Computed values

1. Sr2CuPd3P4 (strontium copper palladium phosphide) (P-4m2), biaxially strained by -3% in the (001) plane: PET-OMat-S (machine-learned potential) average volume per atom 17.6 A^3/atom
2. SrZn2F6 (strontium zinc fluoride) (C2/m): DFT (PBEsol) average volume per atom 14.6 A^3/atom
3. Ba3MgTa2S9 (P-3m1): HSE06 hybrid DFT average volume per atom 23.6 A^3/atom
4. PbSeSnTe (Pmm2): PET-OMAD-S (machine-learned potential) average volume per atom 30.3 A^3/atom
5. PSc2Se (Pmmn): DFT (PBEsol) average volume per atom 18.9 A^3/atom
6. AsP2SeY4 (P2/m): PET-MAD-S 1.6 (machine-learned potential) average volume per atom 23.6 A^3/atom
7. MgS3Te3Zn5 (P3m1): DFT (PBEsol) average volume per atom 24.0 A^3/atom
8. C4SiTi2V (P3m1): r2SCAN meta-GGA average volume per atom 12.0 A^3/atom
9. 9R Li: MACE-MPA-0 (machine-learned potential) average volume per atom 20.0 A^3/atom [measured: volume = 21.06 Å³/atom (20 K, diffraction)]
10. SbAl3N2P2 (P3m1): MACE-MPA-0 (machine-learned potential) average volume per atom 16.2 A^3/atom
11. CsYMnCl6 (cesium yttrium manganese chloride) (P312): PET-OMat-S (machine-learned potential) average volume per atom 34.9 A^3/atom
12. LaAu6Si2 (lanthanum gold silicide) (P4/mmm), biaxially strained by -0.8% in the (001) plane: DFT (PBEsol) average volume per atom 18.1 A^3/atom
13. AlLu2TaO7 (aluminum lutetium tantalum oxide) (Cmcm): r2SCAN meta-GGA average volume per atom 12.2 A^3/atom
14. Cu2NbVO6 (R3), -3% uniaxial strain along [0001]: HSE06 hybrid DFT average volume per atom 10.7 A^3/atom
15. V6CrGe (vanadium chromium germanide) (Pm-3), -1.2% uniaxial deformation along [001]: r2SCAN meta-GGA average volume per atom 13.0 A^3/atom
16. Ga4Al3N7 (R3m): DFT (PBEsol) average volume per atom 8.9 A^3/atom
17. Al2TiN3 (aluminum titanium nitride) (Cmmm): r2SCAN-L average volume per atom 8.8 A^3/atom
18. hexagonal Ni3Sn, 8 GPa: r2SCAN meta-GGA average volume per atom 12.1 A^3/atom [measured: Ni3Sn (P63/mmc) at ambient pressure: volume = 12.89 Å³/atom (diffraction)]
19. C8H8Br4 (P21/c): HSE06+D3 average volume per atom 13.9 A^3/atom [measured: volume = 13.40 Å³/atom (173 K, diffraction)]
20. Ag3AsO4 (R3c), +1% uniaxial strain along [11-20]: r2SCAN meta-GGA average volume per atom 14.5 A^3/atom [measured: unstrained Ag3AsO4 (P-43n): volume = 14.31 Å³/atom (diffraction)]
21. intermetallic Ti4TaAl5 (P4/mmm): EAM (force field) (remark: doubtful: it relaxed to a cell whose proportions differ from the given one's by over 8%) average volume per atom 17.5 A^3/atom
22. Y3Pd2In3 (P-62m): rMS-RPBEl average volume per atom 23.6 A^3/atom
23. intermetallic PuGa (I4/mmm): SevenNet-0 (machine-learned potential) (remark: doubtful) average volume per atom 22.7 A^3/atom
24. VWCr4 (Pmma): DFT (PBEsol) average volume per atom 12.4 A^3/atom